Computed values

compound	space group	theory	remark	volume [Å³ per atom]	lab value
FeSe	P4/nmm	LDA	doubtful	17.1	volume 19.66 Å³/atom (295 K, diffraction)